## ruthenium (Ru), under uniaxial strain of +0.75% in the [112̄0] direction
r2SCAN results
average volume per atom: 13.6 A^3/atom
lab value: unstrained Ru (P63/mmc): volume = 13.57 Å³/atom (diffraction)

## AlInTe₃ in R3m
r2SCAN+D3(BJ) results
hole effective mass (harmonic mean over directions): 0.474 m_e

## In₄GaB₂P₇ in Imm2, +2% (010) biaxial strain
r2SCAN results
lowest photon energy hν with α ≥ 10 μm⁻¹: 2.272 eV
R(589 nm): 34.99 %
refractive index at 589 nm: 3.865
extinction coefficient at 589 nm: 0.335
refractive index at 193 nm: 1.485
extinction coefficient at 193 nm: 2.679

## titanium diselenide (TiSe₂) in P6₃mc
r2SCAN+D3(BJ) results
DOS near EF (about ±0.2 eV): 0.258 states/eV per atom
G_VRH: 21.60 GPa
VRH Young's modulus: 54.29 GPa
ΔE vs. 1T structure: 6.47 meV/atom
Poisson's ratio from the Hill-averaged bulk and shear moduli: 0.257

## GaAl3P2Sb2 in Amm2, -1% uniaxial strain along [001]
HSE06 results
electron band mass: 0.20 m_e

## C₅H₈N₄O₄ in Cc
rVV10 results
remark: without LO-TO splitting
highest-frequency Γ mode without LO–TO splitting: 3460 cm⁻¹

## ScMnBr₅ in C2/c
PBEsol results
mean bond length between the Br site and its 2 nearest neighbours: 2.565 Å

## NbRuN in P4/nmm
BEEF-vdW results
theoretical band gap Eg: 0.00 eV

## Ba₄Zr₃TiO₁₂ in P4/mmm, at 8 GPa
r2SCAN+rVV10 results
theoretical smallest direct gap: 2.467 eV

## SrMg₂Au₂In₂ in R3̄m
PET-MAD-S 1.6 (machine-learned potential) results
average volume per atom: 24.0 A^3/atom

## HfAgSi₂ in P4/nmm
HISS results
elastic stiffness coefficient c44: 87.43 GPa
Poisson's ratio from the Hill-averaged bulk and shear moduli: 0.249
vL (polycrystal): 5.294 km s⁻¹
transverse wave speed cT in a polycrystalline solid: 3.062 km s⁻¹
Debye temperature ΘD from the average sound velocity: 397.1 K

## PtAg₃ in Pm3̄m, under +2.4% shear between [001] and [110]
LDA results
DOS near EF (about ±0.2 eV): 0.287 states/eV per atom
Fermi velocity averaged over the Fermi surface: 8.434 10⁵ m/s